With r2SCAN+DMFT at 600 K with a fixed double counting, paramagnetic, with an assumed rate for phonons, we obtain for Fe5Dy2B4 [#69] a DMFT resistivity at 600 K of 120 μΩ cm and a Seebeck coefficient S of the paramagnetic phase at T = 600 K from DMFT of 0.0 μV K⁻¹.

With r²SCAN, we obtain for NiFe3P4 [#6] a site magnetic moment (max.) of 1.34 μB, a μ_0M_s of 0.20 T, an abs(P(E_F)) of 30 % and an E(lowest non-FM order) − E(FM) of -17 meV per magnetic atom.

Calculations on Ta3MnSe8 [#44] with r2SCAN+rVV10 yield an E_form of -0.83 eV atom⁻¹.

Calculations on VNa5O5 [#57] with r²SCAN yield a volumetric mass density of 2.72 g/cm³, an E_hull (compound itself excluded from the hull) of -7 meV per atom and an E_coh per atom of 4.29 eV atom⁻¹.

Calculations on ThCu2Sr2Se5 [#12] with perturbation theory (r2SCAN) yield a high-frequency dielectric constant used as input to AMSET of 7.2.

Calculations on SnCaSr [#62] with r²SCAN yield a λ (r2SCAN, electron doping of 0.05 e/atom) of 0.14, an Allen-Dynes logarithmic average frequency ω_ln for n-type doping of 0.05 carriers per atom, calculated with r2SCAN of 10.5 meV, a r2SCAN superconducting transition temperature from anisotropic theory with 0.05 added electrons per atom of 0.0 K and a T_c at 0.05 e/atom electron doping (r2SCAN) of 0.0 K.

With G₀W₀@r2SCAN, we obtain for Ti2NdLiO6 [#26] (remark: 4f levels left out) a calculated E_g^dir (G0W0, no excitonic effects) of 5.12 eV.

Calculations on BeK4As2 [#166] with MPB, on r2SCAN with the gap of HSE06 yield a short-wavelength limit of anomalous group-velocity dispersion in a waveguide of 1196 nm.

With Boltzmann equation in r2SCAN, with Y's mass set to 157.2, we obtain for Y3Gd5O12 [#24] (temperature: 300, grain: 20, mass of: Y, mass: 157.2) (remark: without scattering by spins) a phonon thermal conductivity along the b axis at T = 300 K from r²SCAN Boltzmann transport calculations with the mass of one atomic species modified of 10.90 W m⁻¹ K⁻¹, a c-axis lattice thermal conductivity at 300 K from the Boltzmann transport equation in r2SCAN with the atomic mass of one element altered of 10.80 W m⁻¹ K⁻¹ and an average lattice thermal conductivity at 300 K for a grain size of 20 nm (BTE, r2SCAN, atomic mass of one element modified) of 3.04 W m⁻¹ K⁻¹.

With perturbation theory (r2SCAN), we obtain for BaMg2Sb2 [P-3m1] a high-frequency dielectric constant used as input to AMSET of 8.8.

With r²SCAN, we obtain for Hf4YN4 [#87] an incompressibility of 215 GPa.

Calculations on VCa2O3 [#164] with r2SCAN+U (remark: without LO-TO splitting) yield an ω_max(Γ) of 518 cm^-1.

With r2SCAN+D4, we obtain for titanium(III) oxyfluoride [#123] a transparency bandwidth above the lowest plasmon energy of 2.01 eV, a spectral bandwidth of optical hyperbolicity of 0.70 eV, a chroma of 31, a CIE L* of 75, a color coordinate a* of 3 and a b* of 31.

Calculations on WZ indium phosphide with HSE yield a calculated direct band gap of 1.44 eV, a volumetric mass density of 4.71 g/cm³ and an E_hull (compound itself excluded from the hull) of -255 meV per atom. Experimentally, InP (F-43m) has a density of 4.787 g/cm³ (300 K). Experimentally, InP (P63mc) has a band gap of 1.42 eV (nanostructure, 300 K, photoluminescence).

With HSE06, on the structure from r2SCAN+U, we obtain for GaMnGeO5 [#58] an ε_∞ of 3.41.

With Boltzmann equation in r2SCAN+rVV10, we obtain for Cd2MgSe3 [#44] a proportion of κ_L due to wave-like phonon tunnelling at 300 K (Boltzmann equation, r2SCAN) of 1.63 %, a r2SCAN Boltzmann-transport lattice thermal conductivity anisotropy (highest/lowest direction) at 300 K of 1.33, a minimum principal component of κ_ph(300 K) from the BTE at the r²SCAN level of 4.22 W m⁻¹ K⁻¹, a ⟨Γ/ω⟩ (phonon BTE, r2SCAN, 300 K) of 1.76 % and an average lattice thermal conductivity at 300 K (r2SCAN+rVV10) of 4.93 W m⁻¹ K⁻¹.

Calculations on ZnMgS2 [#33] with fully quasi-harmonic phonons in HSE06 (with r2SCAN's k-mesh correction) yield a mean linear thermal expansivity at T = 300 K from fully quasi-harmonic HSE06 phonons of 6.7 ppm/K.

Calculations on InScS3 [#141] (temperature: 300, grain: 50, mass of: In, mass: 45.0) with Boltzmann equation in r2SCAN, with In's mass set to 45 yield an average lattice thermal conductivity at 300 K for a grain size of 50 nm (BTE, r2SCAN, atomic mass of one element modified) of 1.87 W m⁻¹ K⁻¹.

Calculations on Mg7Si8O22(O2) [C2/m] with HSE yield a calculated direct band gap of 5.68 eV.

With r2SCAN+rVV10, we obtain for the (100) surface of PbSc2Te4 [C2/m] an ionization energy of 4.30 eV.

Calculations on Nb2CuSi2 [P4/mbm] (spin-orbit: if heavy) with r²SCAN yield a ρ_el-ph (T = 300 K, lowest-resistivity direction) of 60.72 μΩ cm, a maximum-to-minimum directional resistivity ratio of 1.38, a r2SCAN Ziman electron-phonon resistivity at 77 K, SOC-corrected where applicable of 13.09 μΩ cm, a phonon-limited TCR at 300 K (r2SCAN, including any SOC correction) of 0.361 % per K, a Drude momentum relaxation time of electrons at 300 K in r2SCAN, with any spin-orbit coupling correction included of 4.2 fs and a r2SCAN plasma energy including any spin-orbit correction of 3.95 eV.

Calculations on Ruddlesden-Popper Ba2ZrO4 [I4/mmm] with r2SCAN0, of the electrons alone, at long wavelengths yield a birefringence magnitude of 0.026 and a refractive index (RI) of 1.942.

Calculations on Sb2TeSe2 [#166] with HSE06 with spin-orbit coupling yield a ΔE_g (smallest vertical gap minus band gap, HSE06 with SOC) of 0.00 eV and a HSE06 band gap reduction due to spin-orbit coupling of 0.22 eV.

With r²SCAN, we obtain for Tc3Co [P63/mmc] an E_form of 0.00 eV atom⁻¹.